With DFT (PBE), we obtain for HfZrO$_{2}$STe (P2$_{1}$, No. 4) a theoretical band gap of 1.76 eV.
Calculations on Al4As3P (P-43m) with GW (G₀W₀@PBE) yield a theoretical band gap of 1.91 eV.
Calculations on a (001) film of TiC (about 9 Å thick, with Hf for the outermost Ti) with DFT (PBE) yield a theoretical band gap of 0.00 eV.
Calculations on a sheet of MoW2S3Te3 with HSE06 hybrid DFT yield a theoretical band gap of 1.59 eV.
With DFT-LDA, we obtain for a (010) slab of IrPd$_{3}$ (P2$_{1}$/m, No. 11) (d$_{slab}$ = 5.8 Å) a theoretical band gap of 0.00 eV.
Calculations on Mg$_{3}$Zn$_{3}$Al$_{4}$N$_{8}$ (C2, No. 5) with DFT (PBEsol) yield a theoretical band gap of 1.88 eV.
With r2SCAN meta-GGA, we obtain for HfZrN$_{2}$ (I4$_{1}$/amd, No. 141) a theoretical band gap of 0.00 eV.
Calculations on a two-dimensional crystal of NbSSe (R3m, No. 160) (4-layer-thick film) with vdW-DF-cx yield a theoretical band gap of 0.00 eV.
Calculations on a (110) slab of xenotime YPO$_{4}$ (I4$_{1}$/amd, No. 141) (d$_{slab}$ = 4.9 Å) with r²SCAN+rVV10 yield a theoretical band gap of 5.03 eV. Measurements on bulk YPO4 (I41/amd) find an optical gap of 8.55 eV (powder, 7 K, exciton peak in VUV luminescence excitation spectrum).
With PBE0@PBE, we obtain for a two-dimensional crystal of SnGeSeTe (Pm, No. 6) (1 monolayer) a theoretical band gap of 1.56 eV.
With GW (G₀W₀@PBE), we obtain for B2PN (Cm) a theoretical band gap of 2.80 eV.
Calculations on a (110) slab of MgCd$_{2}$ZnS$_{2}$O$_{2}$ (Amm2, No. 38) (d$_{slab}$ = 7.0 Å) with DFT (PBE) yield a theoretical band gap of 1.47 eV.
With DFT (PBE), we obtain for a two-dimensional crystal of CrRu$_{2}$O$_{6}$ a theoretical band gap of 0.00 eV.
With HSE06@PBE, we obtain for a (0001) slab of alpha-quartz SiO$_{2}$ (P3$_{2}$21, No. 154) (d$_{slab}$ = 9.1 Å) a theoretical band gap of 5.63 eV. Experiment gives bulk SiO2 (quartz, P3121) a band gap of 9.0 eV (approximate).
Calculations on a (11-20) slab of Cd$_{2}$ZnS$_{2}$Se (P3m1, No. 156) (d$_{slab}$ = 6.2 Å) with DFT (PBE) yield a theoretical band gap of 1.75 eV.
With HSEsol, we obtain for ScSbSe$_{2}$Te (R3m, No. 160) a theoretical band gap of 0.72 eV.